{"formula": "α-tungsten trioxide", "sg": "P4/ncc", "case": "at 8 GPa", "xc": "DFT-LDA", "calculated band-gap energy [eV]": 1.2, "experimental value": "WO3 (P21/c) at ambient pressure: band gap 2.76 eV"}
{"formula": "magnesium niobate (MgNb2O6)", "sg": "P4_2/mnm", "case": "biaxially strained by -1.5% in the (001) plane", "xc": "HSE06@PBE", "calculated band-gap energy [eV]": 4.2, "experimental value": "unstrained MgNb2O6 (Pbcn): optical gap 4.2 eV (single crystal, 15 K, optical absorption edge)"}